Computed values

| formula | space group | case | theory | remark | result | experimental value |
|---|---|---|---|---|---|---|
| AuCrPPt4 | P4/mmm | - | PET-OMat-S (machine-learned potential) | - | single-crystal elastic constant C44 38.06 GPa; ν (Hill average) 0.358; longitudinal wave speed c_L in a polycrystal 3.915 km/s; shear sound speed (polycrystalline) 1.840 km/s; θ_D from the mean sound velocity 246.1 K | - |
| LaTlSeTe | R3m | - | PBEsol | - | electron effective mass m* 0.92 mₑ | - |
| Al2S2Se3 | Cm | cell parameters taken from Ga2Se3S2 | r2SCAN | - | VRH shear modulus G 23.90 GPa; polycrystalline Young's modulus (Hill) 53.32 GPa; ν (Hill average) 0.115; longitudinal wave speed c_L in a polycrystal 3.948 km/s; shear sound speed (polycrystalline) 2.604 km/s | - |
| S2Sc4Se | R-3m | - | r2SCAN+rVV10 | - | DOS near E_F (about ±0.2 eV) 0.511 states/eV per atom; VRH shear modulus G 46.89 GPa; polycrystalline Young's modulus (Hill) 119.7 GPa; single-crystal elastic constant C11 164.1 GPa; single-crystal elastic constant C12 36.89 GPa; single-crystal elastic constant C13 61.78 GPa | - |
| BeCdGe2P4 | I-4 | - | PET-OMAD-S (machine-learned potential) | without LO-TO splitting | maximum zone-center phonon frequency (no LO-TO splitting) 540 cm-1 | - |
| GaN4Y3 | C2/m | - | r2SCAN | - | mean atomic volume 13.5 Å³ per atom | - |
| Ag2Ge3HgYb3 | Imm2 | - | MS-PBEl | doubtful: it includes the strain energy of another functional's geometry | enthalpy of formation -0.59 eV atom⁻¹ | - |
| Hf2In2O7 | C2/m | - | GW (G0W0 from HSE06) | - | calculated band gap 4.77 eV | - |
| BiGaIn3P3 | Cm | - | PET-OMAD-S (machine-learned potential) | - | mean atomic volume 26.5 Å³ per atom | - |
| MnV6W | Cmmm | - | r2SCAN | - | crystallographic density D_x 8.556 g/cm³; mean distance to the closest neighbouring atom 2.549 Å; lattice parameter along the a axis 5.948 Å; unit-cell parameter b 11.95 Å; lattice parameter c 2.974 Å; average W-site bond length (8 nearest neighbors) 2.601 Å | - |
| C20H10N4S2 | P-1 | P = 3 GPa | B3LYP | - | calculated direct gap E_g,dir 1.646 eV | - |
| Al2Mg3S5Se | R3 | - | PBEsol | - | enthalpy of formation -1.21 eV atom⁻¹ | - |
| Cl4H2Pb2 | P2_1/c | - | r2SCAN+rVV10 | - | mean atomic volume 25.9 Å³ per atom | - |
| C28H12F4N4O2S2 | P-1 | - | r2SCAN+D3(BJ)-ATM | - | mean atomic volume 11.1 Å³ per atom | volume 11.58 Å³/atom (298 K, diffraction) |
| C8H4Cr2Se8P2 | Cmce | - | r2SCAN+rVV10 | - | calculated direct gap E_g,dir 0.993 eV | - |
| Mn3Pt | P-4m2 | +3% biaxial strain in the (100) plane | MACE-MPA-0 (machine-learned potential) | doubtful | mean atomic volume 13.8 Å³ per atom | unstrained Mn3Pt (Pm-3m): volume 14.08 Å³/atom (diffraction) |
| Dy2RePt3Si4 | P-4m2 | - | PBEsol | - | magnetization M 0.95 Bohr magnetons per atom | - |
| BGaN2 | Aem2 | P = 1 GPa | r2SCAN+rVV10 | - | direction-averaged hole mass m_h (harmonic mean) 1.125 mₑ | - |
| C8H6Cl2N2 | Pca2_1 | - | rVV10 | doubtful | electron effective mass m* 2.16 mₑ | - |
| Ta2MoRu8Ni | P3m1 | - | PET-OMat-S (machine-learned potential) | - | enthalpy of formation 0.09 eV atom⁻¹ | - |
| Cd2Nb2O7 (cadmium pyroniobate) | C2/m | - | rMS-RPBEl | doubtful: it includes the strain energy of another functional's geometry | enthalpy of formation -1.99 eV atom⁻¹ | - |
| AgCu2PTe4 | Ama2 | - | PET-OMat-S (machine-learned potential) | - | mean atomic volume 27.6 Å³ per atom | - |
| GaAl2P3 | P3m1 | +1.6% uniaxial strain along [0001], other dimensions held | GFN1-xTB (tight binding) | - | lowest ω_opt(Γ) (< 0 if imaginary) 74.82 cm-1 | - |
| La2O7Pt2 | Fd-3m | - | HISS | - | calculated direct gap E_g,dir 3.901 eV | - |